Simulation summary

At the r2SCAN+D4 level, Ga₂Te₅ (C2/m) shows an energy of formation of -0.28 eV per atom.

According to hybrid DFT (HSE06), the (1 0 0) surface plane of WTaAs₃ (C2/m) (11.0-Å-thick slab) (remark: doubtful: it includes the strain energy of another functional's geometry) has a surface energy of 0.73 J/m².

At the hybrid DFT (HSE06) level, the (1 0 1) surface plane of Sn₄SbAs₂ (I-42m) (10.5-Å-thick slab) shows a calculated band gap of 0.00 eV.

At the r2SCAN+D3(BJ) level, the (010) surface of YMoN3 (Pmc21) (11.8 Å film) shows an ionization potential of 5.21 eV.

According to hybrid DFT (HSE06), the (1 1 0) surface plane of Ag₅Zn₂Ga₄ (C2/m) (9.0-Å-thick slab) has a density of states within about 0.2 eV of the Fermi level of 0.253 states/eV per atom.

At the HSE12 level, S-site N (site 2 of 3) in a sheet of Sn₅S₆Se₄ (1 out of 12) (remark: doubtful) shows an ionization potential of 6.85 eV.

According to hybrid DFT (HSE06), Ca4PdIn (C2/c) (remark: doubtful: it includes the strain energy of another functional's geometry) has an energy of formation of -0.47 eV per atom.

At the DFT (PBEsol) level, Ti substituting for Eu in EuBi2O4Br (P4/mmm) (1 in 4) shows a lattice constant a of 3.873 Å, a lattice constant c of 9.148 Å, a mean distance from the doped site to its 8 nearest neighbours of 2.280 Å and a change in volume per atom of -1.008 %.

At the DFT (PBEsol) level, Sr₂RuRhSi₂ (P-4m2) shows a density of states within about 0.4 eV of the Fermi level of 0.527 states/eV per atom, a shear modulus (Hill average) of 31.14 GPa, a Young's modulus (Hill average) of 72.42 GPa, an elastic constant C11 of 161.8 GPa, an elastic constant C12 of 52.82 GPa and an elastic constant C13 of 21.34 GPa.

At the OFR2 level, Nb-site W in Zr₂NbSi₂ (P4/mbm) (1 out of 6) (remark: doubtful: it includes the strain energy of another functional's geometry) shows a substitution energy of 0.64 eV.

According to DFT (LDA), the (10-10) surface of Mg3ZnAl3Ge2 (P-62m) (5.8 Å film) (remark: doubtful: it includes the strain energy of another functional's geometry) has a surface energy of 1.07 J/m².

At the rev-vdW-DF2 level, Sn₂O₃ (R-3) shows a median energy of the optical transitions of 5.625 eV.

At the rVV10 level, CaThI₆ (C2/m) shows an energy of formation of -1.73 eV per atom.

According to DFT (PBEsol), the (1 0 0) surface plane of AgCuIn₂Te₄ (I-42m) (15.8-Å-thick slab) has an electron affinity of 4.93 eV.

According to DFT (r2SCAN), TaAs2 (C2/m) has a lattice constant a of 9.366 Å, a lattice constant b of 3.415 Å and a lattice constant c of 7.802 Å. As measured, it has a = 9.338, b = 3.385, c = 7.757 Å (monoclinic NbAs2-type, single crystal, 300 K, single-crystal X-ray diffraction, on the paper's own axes).

According to DFT (r2SCAN), Pt3GeBi5 (P31m) has a lattice constant a of 6.592 Å, a lattice constant c of 6.082 Å, a density of 12.35 g/cm³, a mean distance to the nearest neighbour of 2.665 Å and a shortest distance between two atoms of 2.502 Å.

At the MVS level, the (1 0 0) surface plane of In₅P₂As₃ (I-4m2) (4.2-Å-thick slab) shows a calculated smallest direct gap of 2.444 eV. Experiment gives In5P2As3 (alloy, F-43m) a band gap of 0.79 eV (film, 77 K, photoluminescence).

At the DFT (PBEsol) level, SrCa₈Bi₆ (R-3) shows a lattice constant a of 9.155 Å, a lattice constant c of 21.50 Å, a density of 5.306 g/cm³, a mean distance to the nearest neighbour of 3.186 Å and a shortest distance between two atoms of 3.127 Å.

According to hybrid DFT (HSE06), the (1 1 0) surface plane of Mg₂La₃In (P4/mmm) (8.3-Å-thick slab) has a density of states within about 0.2 eV of the Fermi level of 0.923 states/eV per atom.

At the SevenNet-l3i5 (machine-learned potential) level, Rh substituting for Ir (site 2 of 3) in W2Ir5Pt (Amm2) (1 in 20) shows a substitution energy of -0.04 eV.

At the DFT (r2SCAN) level, YScCu₂O₂TeSe (Imm2) (remark: doubtful) shows a hole mass (harmonic mean over directions) of 0.576 m_e.

According to hybrid DFT (HSE06), the (1 0 1) surface plane of Ti₂NbRu₃ (P4/mmm) (8.7-Å-thick slab) (remark: doubtful: it includes the strain energy of another functional's geometry) has a surface energy of 2.95 J/m².

According to DFT (r2SCAN), Fe-site Ni in Fe₂TlS₂ (I4/mmm) (1 out of 10) has a substitution energy of -0.04 eV.

According to DFT (r2SCAN), ZnIn₂Se₄ (P-42m) has an elastic constant C33 of 56.04 GPa, an elastic constant C44 of 30.73 GPa, a Poisson's ratio (Hill average) of 0.274, a longitudinal speed of sound in a polycrystal of 3.608 km/s, a transverse speed of sound in a polycrystal of 2.012 km/s and an elastic Debye temperature of 221.6 K.